Computed values

[DFT (PBEsol)] Li₂RhAl (F4̄3m, cubic), +2.4% strain applied along the [110] axis: volume = 13.2 Å³/atom; vs expt.: unstrained Li2RhAl (F-43m): volume = 13.57 Å³/atom (diffraction)
[rVV10] GaAlBN₃ (Amm2, orthorhombic): volume = 12.3 Å³/atom